Simulation summary

Q: What does r2SCAN meta-GGA give for W incorporated on the Ta sublattice in Ta2MoPd (space group P4/mmm, #123) (1 in every 16 substituted)?
A: The N(E) within ~0.4 eV of EF is 0.759 states/eV per atom.

Task: estimate the r2SCAN meta-GGA result for Hg incorporated on the Ga sublattice in V2GaC MAX phase (1 in every 8 substituted).
Answer: N(E) within ~0.4 eV of EF 0.576 states/eV per atom

Q: What does DFT (PBEsol) give for Ag incorporated on the Rh sublattice in VRh2Ga (space group I4/mmm, #139) (1 in every 16 substituted)?
A: The N(E) within ~0.4 eV of EF is 0.847 states/eV per atom, the spin polarization P close to the Fermi level is 24.26 % and the largest atomic spin magnetic moment is 0.359 μB.

Q: What does DFT (PBEsol) give for Zr substituting for Al in NiAs-type AlAs (space group P63/mmc) (1 in 18) (remark: doubtful)?
A: The N(E) within ~0.4 eV of EF is 0.195 states/eV per atom.

Q: What does AM05 give for MnAu5Al (space group P4/mmm, #123)?
A: The N(E) within ~0.4 eV of EF is 0.371 states/eV per atom and the largest atomic spin magnetic moment is 4.308 μB.

Q: What does DFT (PBEsol) give for Mn incorporated on the Cu sublattice (next to 8 Cu and 4 Ni) in NiCu3 (space group P4/mmm, #123) (1 in every 24 substituted)?
A: The N(E) within ~0.4 eV of EF is 0.695 states/eV per atom, the spin polarization P close to the Fermi level is -3.11 %, the total spin magnetic moment of the cell is 4.08 μB and the largest atomic spin magnetic moment is 3.207 μB.

Q: What does DFT-LDA give for Cl incorporated on the S sublattice in Sc2GeS (space group R-3m, #166) (1 in every 7 substituted)?
A: The N(E) within ~0.4 eV of EF is 0.297 states/eV per atom.

Q: What does r2SCAN meta-GGA give for Sr4Ru2CoNiSi4 (space group I-42m, #121)?
A: The N(E) within ~0.4 eV of EF is 0.540 states/eV per atom, the GH is 30.22 GPa, the VRH Young's modulus is 71.95 GPa, the enthalpy of mixing ΔH_mix from the P-4m2 end members Sr2RuCoSi2 and Sr2RuNiSi2 is -1.240 meV/atom, the Voigt-Reuss-Hill Poisson ratio ν_VRH is 0.190 and the speed of sound (longitudinal, polycrystalline) is 4.197 km s⁻¹.

Q: What does r2SCAN+SOC give for a neutral Zr vacancy (site 3 of 3) in Zr5TiN6 (space group C2/m, #12) (36-atom simulation cell)?
A: The N(E) within ~0.4 eV of EF is 0.310 states/eV per atom.

Task: estimate the OFR2 result for Pb substituting for Ag (next to 5 Ag and 7 Al) in Ag4Al5 (space group C2/m) (1 in 12).
Answer: N(E) within ~0.4 eV of EF 0.321 states/eV per atom

Q: What does GFN1-xTB (tight binding) give for a neutral Se antisite on the S site (site 3 of 3) in TiPt4S3Se7 (space group P3m1, #156) (45-atom simulation cell) (remark: doubtful: the average over energy may be far from the value at the Fermi level itself, and can even change the other way)?
A: The N(E) within ~0.4 eV of EF is 0.548 states/eV per atom.

Q: What does HSE06 hybrid DFT give for a neutral N vacancy in Y2PtN2 (space group I4/mmm, #139) (25-atom simulation cell)?
A: The N(E) within ~0.4 eV of EF is 0.148 states/eV per atom.

When CoFe0.5Al0.5 (Pm-3m) is measured, the ordered moment is 2.68 μB (film, 10 nm, for Fe, 300 K, XMCD sum rules).
Q: What does AM05 give for L21 Co2FeAl?
A: The N(E) within ~0.4 eV of EF is 0.500 states/eV per atom, the spin polarization P close to the Fermi level is -13.56 % and the largest atomic spin magnetic moment is 2.705 μB.

Task: estimate the r2SCAN meta-GGA result for Pt incorporated on the Ni sublattice (6-fold site) in Ni2AuSe3 (space group P-3m1, #164) (1 in every 12 substituted).
Answer: N(E) within ~0.4 eV of EF 0.321 states/eV per atom

Task: estimate the DFT-LDA result for the (1 0 0) Y3ZnN surface (space group Cmcm, #63) (7.0 Å thick).
Answer: N(E) within ~0.4 eV of EF 0.750 states/eV per atom

Task: estimate the DFT (PBEsol) result for BaCaCuO3 (space group C2/m, #12).
Answer: N(E) within ~0.4 eV of EF 0.126 states/eV per atom, GH 51.69 GPa, VRH Young's modulus 133.0 GPa, Voigt-Reuss-Hill Poisson ratio ν_VRH 0.287, speed of sound (longitudinal, polycrystalline) 5.554 km s⁻¹ and polycrystalline shear wave velocity 3.037 km s⁻¹